First-principles data

At the PBEsol level, LiCu₂VSeS₃ (space group Cm) shows a V/N of 21 Å^3/atom.
As measured, SrO (Fm-3m) has a volume of 14.99 Å³/atom (diffraction). At the PBEsol level, strontium oxide (space group P4₂/mnm) shows a V/N of 22 Å^3/atom.
At the PBEsol level, InAl₄P₅ (space group R3m) (+0.5% (0001) biaxial strain) shows a V/N of 22 Å^3/atom.
According to PET-OMat-S (machine-learned potential), Ti3Si4C7 (space group R3m) has a V/N of 12 Å^3/atom.
At the PBEsol level, Zr2PdN (space group R3m) shows a V/N of 15 Å^3/atom.
When CaO (Fm-3m) is measured, the volume is 13.91 Å³/atom (diffraction). According to PBEsol, calcium oxide has a V/N of 14 Å^3/atom.
Experimentally, CsNO3 (P31) has a volume of 17.70 Å³/atom (diffraction). At the MS-B86bl level, CsNO3 (space group R32) shows a V/N of 26 Å^3/atom.
According to r²SCAN+D3(BJ)-ATM+SOC, AgInP2Se5S (space group P1) has a V/N of 25 Å^3/atom.
According to r²SCAN+SOC, Ti6IrSb (space group Pm-3) has a V/N of 17 Å^3/atom.
According to PET-OMAD-S (machine-learned potential), InAlPBi (space group P2221) has a V/N of 28 Å^3/atom.
At the BLYP+D3(BJ) level, Mg2TeSe (space group P4/mmm) shows a V/N of 23 Å^3/atom.
According to PBEsol, B₄P₃Sb (space group Amm2) (+0.75% uniaxial strain parallel to [100]) has a V/N of 13 Å^3/atom.
In experiments on AgInTe2 (I-42d), the volume is 33.02 Å³/atom (diffraction). According to PET-OMAD-S (machine-learned potential), silver indium telluride (space group R3m) has a V/N of 33 Å^3/atom.
According to revTPSS, Sc2GeTe (space group R3m) has a V/N of 23 Å^3/atom.
According to r2SCAN, VWO₅ (space group Amm2) has a V/N of 12 Å^3/atom.
According to rev-vdW-DF2, Ga₂AlN₃ (space group P-3m1) has a V/N of 9 Å^3/atom.
According to HISS, TiTaGaAl (space group Pmmm) has a V/N of 16 Å^3/atom.
According to mBEEF, MgNi₂Al (space group P4/mmm) has a V/N of 13 Å^3/atom.
According to PBEsol, AgZn2InO4 (space group I-42m) has a V/N of 14 Å^3/atom.
At the PET-MAD-S 1.6 (machine-learned potential) level, BaAgBiS₃ (space group P2₁/m) shows a V/N of 26 Å^3/atom.
At the LDA level, MgPtIn (space group F-43m) shows a V/N of 20 Å^3/atom.
Measurements on unstrained NaLuS2 (R-3m) find a volume of 21.69 Å³/atom (300 K, diffraction). According to PBEsol, NaLuS2 (space group R-3m) (-1.5% biaxial strain in the (0001) plane) has a V/N of 21 Å^3/atom.
At the AM05 level, TaZrMn₄ (space group F-43m) shows a V/N of 13 Å^3/atom.
At the rSCAN level, TiNb₂Mo (space group F-43m) shows a V/N of 17 Å^3/atom.
Experiment gives CaCN2 (R-3m) a volume of 14.54 Å³/atom (diffraction). According to PBEsol, calcium cyanamide (space group R-3m) has a V/N of 14 Å^3/atom.
According to LDA, NaPtO6I (space group P312) has a V/N of 13 Å^3/atom.
In the lab, BaAg2 (Imma) shows a volume of 28.16 Å³/atom (diffraction). According to r²SCAN+SOC, BaAg₂ (space group P6/mmm) has a V/N of 30 Å^3/atom.
At the r²SCAN+SOC level, Ti2CN (space group P3m1) shows a V/N of 10 Å^3/atom.
According to PBEsol, Y₂ZnGa₃Al₄ (space group P-4m2) has a V/N of 19 Å^3/atom.
According to HSE06, FrKCl2 (space group R-3m) has a V/N of 39 Å^3/atom.
In the lab, Bi2Te3 (R-3m) shows a volume of 33.87 Å³/atom (diffraction). At the optB88-vdW level, rhombohedral Bi2Te3 (space group R-3m) shows a V/N of 37 Å^3/atom.
At the SevenNet-l3i5 (machine-learned potential) level, FeIr7 (space group Fm-3m) (at 5 GPa) (remark: not the ground state) shows a V/N of 14 Å^3/atom.